First-principles data

monoclinic K6InAs3 (P21/m) by r2SCAN+D3(BJ)-ATM → direction-averaged hole mass m_h (harmonic mean) 1.965 m0
monoclinic B4P3N (Cm) by LDA → direction-averaged hole mass m_h (harmonic mean) 0.356 m0, Voigt–Reuss–Hill shear modulus 168.9 GPa, Young's modulus (Voigt–Reuss–Hill average) 394.9 GPa, ω_max(Γ) of the simulation cell 919.8 cm-1, E_mix (ref. BN and BP, both P63mc) 361.7 meV per atom, Poisson's ratio (Hill) 0.169
rhombohedral WS2, nanosheet, 1 ML by LDA (VWN) → direction-averaged hole mass m_h (harmonic mean) 0.417 m0
rhombohedral MoSeTe (R3m) by r2SCAN → direction-averaged hole mass m_h (harmonic mean) 0.970 m0
Li3Ga2AlSO5 (P1) by PBEsol → direction-averaged hole mass m_h (harmonic mean) 1.053 m0, E_mix (ref. Li3Ga2AlO6 and Li3Ga2AlS6, both C2/m) 95.55 meV per atom
cubic CsPbBr3 (Pm-3m) by PBE → direction-averaged hole mass m_h (harmonic mean) 0.180 m0; vs experimental value: CsPbBr3 (Pnma): hole mass = 0.24 m_e (single crystal, angle-resolved photoelectron spectroscopy)
Bi2BrI5 (Cm) by LDA+SOC → direction-averaged hole mass m_h (harmonic mean) 0.722 m0
monoclinic Bi4Se2S3Te (Cm) by PBE+D3 → direction-averaged hole mass m_h (harmonic mean) 0.337 m0, E_mix (ref. Bi4Se5Te and Bi4S5Te, both C2/m) -0.973 meV per atom
hexagonal BN (P-6m2) by PW91 (remark: doubtful) → direction-averaged hole mass m_h (harmonic mean) 0.945 m0
monoclinic InGaAl4P4As2 (C2) by PBEsol → direction-averaged hole mass m_h (harmonic mean) 0.261 m0, Voigt–Reuss–Hill shear modulus 41.39 GPa, Young's modulus (Voigt–Reuss–Hill average) 105.5 GPa, ω_max(Γ) of the simulation cell 420.5 cm-1, E_mix (ref. GaAl2P2As and InAl2P2As, both Imm2) 0.872 meV per atom, Poisson's ratio (Hill) 0.275
As2Se2S, nanosheet by LDA → direction-averaged hole mass m_h (harmonic mean) 0.406 m0
orthorhombic Mg3ZnS2O2 (Cmmm) by PBEsol+D3 → direction-averaged hole mass m_h (harmonic mean) 1.179 m0
monoclinic As2PN5 (Cm) by PBEsol → direction-averaged hole mass m_h (harmonic mean) 1.466 m0, Voigt–Reuss–Hill shear modulus 80.28 GPa, Young's modulus (Voigt–Reuss–Hill average) 191.9 GPa, ω_max(Γ) of the simulation cell 1012 cm-1, E_mix (ref. P3N5 and As3N5, both Imm2) 74.02 meV per atom, Poisson's ratio (Hill) 0.195
tetragonal Cs3RbCl2Br2 (I4/mmm) by PBE+D3 (remark: doubtful) → direction-averaged hole mass m_h (harmonic mean) 1.834 m0
monoclinic Zn3GaAlN4 (Cc) by PBEsol → direction-averaged hole mass m_h (harmonic mean) 1.029 m0
SrZrO2 (R3m) by r2SCAN (remark: doubtful) → direction-averaged hole mass m_h (harmonic mean) 1.394 m0
monoclinic SnSiO4 (C2) by PBE (remark: doubtful) → direction-averaged hole mass m_h (harmonic mean) 2.287 m0
monoclinic SnGe3F8 (C2) by PBE → direction-averaged hole mass m_h (harmonic mean) 1.851 m0
akimotoite (MgSiO3) (R-3) by LDA (remark: doubtful) → direction-averaged hole mass m_h (harmonic mean) 2.572 m0
monoclinic HfPtS2Se2 (Pm), nanosheet, 2 layers thick by r2SCAN+D3(BJ) → direction-averaged hole mass m_h (harmonic mean) 0.355 m0
MgZnSi2O6 (Cm) by PBEsol (remark: doubtful) → direction-averaged hole mass m_h (harmonic mean) 1.742 m0
monoclinic Tl3Al3Se5Te (Cm) by revPBE+D3(BJ) → direction-averaged hole mass m_h (harmonic mean) 0.259 m0
monoclinic InSe (C2/m), nanosheet, 2 layers thick by PBE+D3(BJ) (remark: doubtful) → direction-averaged hole mass m_h (harmonic mean) 4.783 m0
monoclinic ZnGeCl6 (C2) by r2SCAN+D3(BJ) (remark: doubtful) → direction-averaged hole mass m_h (harmonic mean) 1.856 m0